Task: estimate the r²SCAN result for ScPd₂Ni (P4/mmm, no. 123) (AFM stacking of FM (100) layers).
Answer: calculated band gap 0.0 eV

Q: What does HSE06 give for PtAl₃ (P6₃/mmc, no. 194) (remark: doubtful)?
A: The density of states within about 0.2 eV of the Fermi level is 0.289 states/eV per atom.

Q: What does r²SCAN give for Pt3Ni3Zn2 (Pmmm)?
A: The lattice constant a is 3.815 Å, the lattice constant b is 3.863 Å, the lattice constant c is 7.094 Å, the density is 14.17 g/cm³ and the mean distance to the nearest neighbour is 2.589 Å.

Task: estimate the HSE06 result for Mg₂Ni₂Si₃ (C2/m, no. 12) (under 8 GPa).
Answer: density of states within about 0.2 eV of the Fermi level 0.211 states/eV per atom

Q: What does PET-OMat-S (machine-learned potential) give for LaCoPb₂ (Cmcm, no. 63)?
A: The formation energy is -0.2 eV per atom.

Q: What does PBEsol give for Ti₂HfVN₄ (R3m, no. 160)?
A: The volume is 10 Å³ per atom.

Q: What does r²SCAN give for barium sulfide (BaS) (P6₃/mmc, no. 194)?
A: The volume is 33 Å³ per atom.
In experiments on BaS (Fm-3m), the volume is 32.58 Å³/atom (diffraction).

Task: estimate the MACE-MPA-0 (machine-learned potential) result for Ta₂Mo₅ (C2/m, no. 12) (remark: without LO-TO splitting).
Answer: highest zone-center phonon 239 cm⁻¹

Task: estimate the MACE-MPA-0 (machine-learned potential) result for Sr₂PtCoSi₂ (P4̄m2, no. 115) ((001) in-plane biaxial strain of -1.6%) (remark: doubtful: it relaxed to a cell whose proportions differ from the given one's by over 8%).
Answer: energy relative to the unstrained cell 2.532 meV/atom and mean in-plane stress, positive in tension -1.092 GPa

Q: What does PBEsol give for RhCo₃Ag₃Cu (P4̄m2, no. 115) ((110) in-plane biaxial strain of -2.25%, no out-of-plane cell relaxation)?
A: The magnetic moment is 0.7 μB per atom.

Task: estimate the HSE06 result for thortveitite-type indium disilicate ((010) in-plane biaxial strain of -4.5%, no out-of-plane cell relaxation) (remark: doubtful).
Answer: hole mass (harmonic mean over directions) 1.502 m_e

Task: estimate the PET-OMat-S (machine-learned potential) result for SrP6 (Fddd) (remark: doubtful: it relaxed to a cell whose proportions differ from the given one's by over 8%).
Answer: formation energy -0.2 eV per atom

Task: estimate the PBEsol result for YGaGe (P63/mmc).
Answer: elastic constant C33 120.5 GPa, elastic constant C44 59.93 GPa, Poisson's ratio (Hill average) 0.306, longitudinal speed of sound in a polycrystal 4.451 km/s, transverse speed of sound in a polycrystal 2.351 km/s and elastic Debye temperature 288.6 K

Task: estimate the HSE06 result for RbScTe₂ (R3̄m, no. 166).
Answer: lowest optical phonon at the zone centre (negative if imaginary) 65.12 cm⁻¹

Q: What does HSE06 give for BiCrCl6 (C2) (on the lattice of BiCrBr6)?
A: The calculated band gap is 3.4 eV.

Q: What does r²SCAN+rVV10 give for ytterbium oxysulfide (Yb₂O₂S) (P3̄m1, no. 164) (remark: doubtful)?
A: The electron effective mass is 0.65 electron masses.

Q: What does HISS+SOC give for Nb₁₆CuPt (Cmmm, no. 65) ((010) in-plane biaxial strain of +1.6%)?
A: The density of states within about 0.4 eV of the Fermi level is 0.782 states/eV per atom.

Q: What does MN15-L give for Sc₄Au₄Te₇Se (R3m, no. 160)?
A: The hole mass (harmonic mean over directions) is 0.243 m_e.

Task: estimate the PBEsol result for low-temperature monoclinic BaBiO3 (P21/c) (+1.2% shear strain between [010] and [100]).
Answer: energy relative to the unstrained cell 0.404 meV/atom and shear stress 0.642 GPa

Task: estimate the CAM-B3LYP result for K₂GeClBr₅ (I4mm, no. 107).
Answer: calculated smallest direct gap 4.723 eV

Task: estimate the PBEsol result for Hf₂V₃Co (R3̄m, no. 166).
Answer: density of states within about 0.2 eV of the Fermi level 0.836 states/eV per atom

Task: estimate the vdW-DF-cx result for Sn₃S (Pmm2, no. 25).
Answer: volume 27 Å³ per atom

Task: estimate the HSE06 result for Sb₂InSn (P4/mmm, no. 123) ((001) in-plane biaxial strain of -1%) (remark: doubtful).
Answer: energy relative to the unstrained cell 2.779 meV/atom

Task: estimate the PBEsol result for CdHg₃S₄ (P4̄3m, no. 215) ((110) in-plane biaxial strain of -1.5%).
Answer: volume 25 Å³ per atom